First-principles data

Compound & Space group & Case & Theory & Remark & Result & experiment \\
\hline
tetragonal IrAgSn$_4$ & P4/mmm & - & PET-OMat-S (machine-learned potential) & - & VRH shear modulus G 14.61 GPa; polycrystalline Young's modulus (Hill) 40.68 GPa; c$_{11}$ 88.52 GPa; c$_{12}$ 70.50 GPa; c$_{13}$ 49.25 GPa; c$_{33}$ 68.77 GPa & - \\
tetragonal MgZn$_3$Zr$_4$Bi$_4$ & I4mm & - & r2SCAN meta-GGA & - & D$_{calc}$ 8.466 g/cm^3; average distance from each atom to its closest neighbor 2.934 Å; cell parameter a 6.216 Å; c 14.43 Å; average bond length from Mg to its 9 closest atoms 3.089 Å; average bond length from Zn to its 9 closest atoms 3.032 Å & - \\
ZnTi & P4/nmm & - & HSE06 hybrid DFT & - & calculated bandgap energy 0.0 eV & - \\
rhombohedral CrSiTe$_3$ & R$\bar{3}$ & +0.8% uniaxial strain along [1-100] & HISS & - & net spin moment 0.6 μ_B/atom & unstrained CrSiTe3 (R-3): saturation moment per atom = 0.56 μB (single crystal, 2 K, vibrating sample magnetometry) \\
Cs3Li2I5 & Imm2 & - & PBEsol+D3(BJ) & doubtful: it relaxed to a cell whose proportions differ from the given one's by over 8% & ΔH$_f$ -1.9 eV/atom & - \\
BaMg2P2O8 & P-3 & - & DFT (PBEsol) & - & atomic volume 15 A^3/atom & - \\
MgHg2S3 & Cc & - & SOGGA & - & average electron effective mass 0.09 mₑ & - \\
Al4P3As & R3m & at 4 GPa & r2SCAN meta-GGA & - & atomic volume 20 A^3/atom & - \\